{"formula": "orthorhombic Ba2 O6 Ru1 Zr1", "sg": "Cmmm", "case": "at the lattice parameters of Ba2TiRuO6", "xc": "PBE", "density of states within about 0.2 eV of the Fermi energy [states/eV per atom]": 0.371, "spin polarization near the Fermi level [%]": 12.71}
{"formula": "SrZn2Ge2", "sg": "I4/mmm", "xc": "WC", "theoretical band gap [eV]": 0.00, "experimental value": "band gap = 0 eV (metallic, no gap)"}